compound & space group & system & theory & remark & result & expt. \\
\hline
W$_3$NbSe$_3$Te$_5$ & Pm & - & DFT (LDA) & - & electronic density of states near the Fermi level (within about 0.4 eV) 0.350 states/eV per atom & - \\
TiV2NbO8 & Cmmm & - & DFT (PBEsol) & - & E$_f$ -2.70 eV/atom & - \\
Rh & Fm$\bar{3}$m & - & revTPSS & - & electronic density of states near the Fermi level (within about 0.2 eV) 1.290 states/eV per atom; Fermi velocity averaged over the Fermi surface 6.155 10⁵ m/s; isotropic shear modulus μ (Hill approximation) 179.1 GPa; polycrystalline Young's modulus (Hill) 447.8 GPa; elastic constant C$_{11}$ 474.5 GPa; elastic constant C$_{12}$ 210.9 GPa & shear modulus 149 GPa, Young's modulus 386 GPa (fcc), C11 413 GPa (single crystal), C12 194 GPa (fcc, 300 K) \\
LiCuV2O4 & Imma & - & PBE+U & - & magnetic moment 0.07 μB/atom & - \\
SnSi$_2$ & I4/mmm & -2.25% biaxial strain parallel to (110), zero out-of-plane strain & DFT (PBE) & - & electronic density of states near the Fermi level (within about 0.2 eV) 0.442 states/eV per atom; Fermi velocity averaged over the Fermi surface 13.24 10⁵ m/s & - \\
KAgAl$_2$F$_8$ & Cmmm & - & HSE06@PBE & - & calculated minimum direct energy gap 5.502 eV & - \\
MgScTe2I & I-4m2 & - & DFT (PBEsol) & - & harmonic mean of the directional hole effective masses 0.919 m_0 & - \\
zinc-blende InP & F-43m & +2% biaxial strain in the (001) plane & HSE06@PBE & - & calculated bandgap 0.83 eV & unstrained InP (zinc blende, F-43m): band gap 1.34 eV (300 K) \\
TiTaNbCo9 & Amm2 & -1% uniaxial strain along [100] & DFT (PBE) & doubtful: the cells may be in different spin or electronic states, so their differences needn't come from the stated change & theoretical density 10.03 g/cc; avg. transverse strain ε$_T$ -0.002 % & - \\
TiRh$_2$CuAl$_8$ & Cmmm & - & DFT (LDA) & - & calculated bandgap 0.00 eV & - \\
Pt$_3$Pd$_3$GeSi$_2$ & P$\bar{6}$2m & biaxial ε$_∥$ = +1.2%, (0001) plane & LAK & - & electronic density of states near the Fermi level (within about 0.2 eV) 0.178 states/eV per atom & - \\
Li$_3$CaMnAs$_3$ & R$\bar{3}$ & - & PET-OMat-S (machine-learned potential) & - & E$_f$ -0.57 eV/atom & - \\
MgZnO$_2$ & P3m1 & ordering with P3m1 symmetry, 50% of pairs unlike & MACE-MPA-0+D3(BJ) (machine-learned potential) & - & total energy with respect to the P3m1 configuration with 25% unlike-atom pairs -4.217 meV atom⁻¹ & - \\
Au$_2$S & Pn$\bar{3}$m & external pressure of 1.5 GPa & DFT (PBEsol) & doubtful & volume 24.0 Å^3/atom & Au2S (Pn-3m) at ambient pressure: volume 21.09 Å³/atom (diffraction) \\
Cr2WMoN4 & P3m1 & -3.6% biaxial strain in the (0001) plane & DFT (PBEsol) & doubtful & relative change in the (0001) interplanar spacing 2.035 % & - \\
Ta$_2$Ag & Cmmm & - & vdW-DF & doubtful: it includes the strain energy of another functional's geometry & E$_f$ 0.36 eV/atom & - \\
BaHfGe$_2$O$_7$ & Imma & - & DFT (PBEsol) & - & a 6.797 Å; cell parameter along the b axis 7.233 Å; cell length c 10.45 Å; theoretical density 7.411 g/cc; mean nearest-neighbour distance 1.981 Å & - \\
RuNi & R-3m & - & DFT (PBEsol) & - & electronic density of states near the Fermi level (within about 0.2 eV) 1.343 states/eV per atom; Fermi velocity averaged over the Fermi surface 3.582 10⁵ m/s & - \\
RuCoNi & Cm & - & DFT (PBEsol) & - & a 10.97 Å; cell parameter along the b axis 2.545 Å; cell length c 5.055 Å; theoretical density 10.56 g/cc; mean nearest-neighbour distance 2.484 Å; conventional unit cell angle β 103.0 degrees & - \\
BaSc$_2$TiO$_6$ & R32 & - & DFT (PBE) & - & volume 13.6 Å^3/atom & - \\
Ca2ZnF6 & Immm & - & PBE+D3(BJ) & - & E$_f$ -3.48 eV/atom & - \\
WPO$_5$ & Pnma & biaxial ε$_∥$ = +0.5%, (001) plane & DFT (PBEsol) & - & volume 14.2 Å^3/atom & unstrained WPO5 (Pna21): volume 13.67 Å³/atom (diffraction) \\
Al$_3$PAs$_2$ & Cc & - & DFT (PBEsol) & - & theoretical density 3.284 g/cc; mean nearest-neighbour distance 2.402 Å; a 6.869 Å; cell parameter along the b axis 11.90 Å; cell length c 6.868 Å; conventional unit cell angle β 109.4 degrees & - \\
Sn2ScTaO6 & P4/mmm & - & mBJ & - & average electron effective mass 0.32 m_0 & - \\